In experiments on Ba2LaNbO6 (C2/m), the volume is 15.61 Å³/atom (300 K, diffraction). Ba2LaNbO6 (C2/m) was studied in MACE-MPA-0 (machine-learned potential), where its volume per atom equals 16.7 A^3/atom.